Compound	Space group	Functional	Result	experimental value
Ag2CaGe2	P4/nmm	r2SCAN meta-GGA	intraband plasma frequency 5.03 eV; root-mean-square Fermi velocity 7.31 ×10⁵ m/s; ρ0λ product 14.9 ×10⁻¹⁶ Ω m²; minimum plasma frequency 4.40 eV; ħω_p (max) 5.32 eV; best-axis ρλ 13.2 ×10⁻¹⁶ Ω m²	-
α-Cu3O8V2	P-1	r2SCAN meta-GGA	shear modulus 34.0 GPa; Young's modulus 86.9 GPa; Poisson ratio 0.28; density 4.50 g/cm³; K 47.1 GPa; universal anisotropy index (5G_V/GR + KV/KR − 6) 3.6	density = 4.5 g/cm³ (mcbirneyite, calculated from X-ray cell), bulk modulus = 52 GPa (high-pressure synchrotron X-ray diffraction)